First-principles data

When bcc Ta is calculated with LDA, the volume is 17 Å3/atom. As measured, it has a volume of 18.01 Å³/atom (diffraction).
When cubic PbZrO3 (Pm-3m) is calculated with AM05, the volume is 14 Å3/atom. When PbZrO3 (Pbam) is measured, the volume is 14.25 Å³/atom (300 K, diffraction).